First-principles data

Formula  Symmetry  Method  Volume [Å³ per atom]  lab value
PbRa<sub>2</sub>Se<sub>3</sub>  Immm, orthorhombic  r2SCAN+rVV10  35.8  -
La<sub>6</sub>As<sub>2</sub>SeS<sub>3</sub>  C2/m, monoclinic  r2SCAN+rVV10  27.1  -
In<sub>3</sub>CuLa<sub>3</sub>Ge<sub>2</sub>  P-62m, hexagonal  DFT (r2SCAN)  24.8  -
Hf2FeCoPt2Al2  P-4m2  DFT (r2SCAN)  15.3  -
BaSr7Fe8O24  Pm-3m  r2SCAN+U  11.5  -
Tl3PbPu2S6  C2/m  r2SCAN+rVV10  26.9  -
IrLi<sub>3</sub>F<sub>7</sub>  Cm, monoclinic  DFT (r2SCAN)  12.2  -
URbCs<sub>2</sub>S<sub>4</sub>  P2/m, monoclinic  r2SCAN+rVV10  33.0  -
Ba(SCN)Cl·H2O  Pnma  r2SCAN+rVV10  17.2  -
Bi2FeO(SeO3)2Cl3  P21/m  r2SCAN+U+rVV10  16.6  volume 16.77 Å³/atom (90 K, diffraction)
AlAg  P4/nmm, tetragonal  DFT (r2SCAN)  16.5  AlAg (R-3m): volume 17.18 Å³/atom (diffraction)
AgCaGe<sub>2</sub>  P2<sub>1</sub>/m, monoclinic  DFT (r2SCAN)  21.2  -
LaAgSe<sub>2</sub>O<sub>8</sub>  P-3m1, trigonal  DFT (r2SCAN)  16.7  -
ScCuBaSeS<sub>2</sub>  Cmcm, orthorhombic  DFT (r2SCAN)  22.6  -
V<sub>3</sub>CS<sub>3</sub>  P2<sub>1</sub>/m, monoclinic  DFT (r2SCAN)  14.2  -
Ba2Sr5Zn  Pbam  DFT (r2SCAN)  51.6  -
Sn<sub>3</sub>InIr  Pmma, orthorhombic  DFT (r2SCAN)  24.4  -
Ir<sub>2</sub>YLaB<sub>2</sub>N<sub>2</sub>  P4mm, tetragonal  DFT (r2SCAN)  13.6  -
Ga<sub>3</sub>Pt<sub>2</sub>Ca<sub>3</sub>  Cmcm, orthorhombic  DFT (r2SCAN)  21.7  -
AlGaV  I4/mmm, tetragonal  DFT (r2SCAN)  15.2  -
LuCs<sub>3</sub>As<sub>2</sub>  Ibam, orthorhombic  r2SCAN+rVV10  41.0  -
ZnScLa  P4/nmm, tetragonal  DFT (r2SCAN)  26.2  -
Ti<sub>3</sub>C<sub>2</sub>Sb  P6<sub>3</sub>/mmc, hexagonal  DFT (r2SCAN)  13.2  -
AuAg<sub>2</sub>NaCl<sub>8</sub>  P2/m, monoclinic  r2SCAN+rVV10  25.3  -
Rb4Mg3Br10  I4/mmm  r2SCAN+rVV10  31.1  -
Ga<sub>3</sub>Rh<sub>2</sub>Sr  Cmcm, orthorhombic  DFT (r2SCAN)  18.6  -
InPd<sub>2</sub>F<sub>8</sub>  C2/m, monoclinic  r2SCAN+rVV10  13.3  -
Ga<sub>3</sub>Zn<sub>4</sub>CuBa<sub>2</sub>  P-4m2, tetragonal  DFT (r2SCAN)  21.5  -
Au<sub>3</sub>Pd<sub>6</sub>Cr  P2<sub>1</sub>/m, monoclinic  DFT (r2SCAN)  15.7  -
TaIn<sub>2</sub>RbCl<sub>8</sub>  P2/m, monoclinic  r2SCAN+rVV10  30.5  -
Bi<sub>4</sub>Pd<sub>4</sub>Ba<sub>3</sub>  Immm, orthorhombic  r2SCAN+rVV10  28.9  -
Ca<sub>2</sub>BaF<sub>8</sub>  C2/m, monoclinic  DFT (r2SCAN)  14.7  -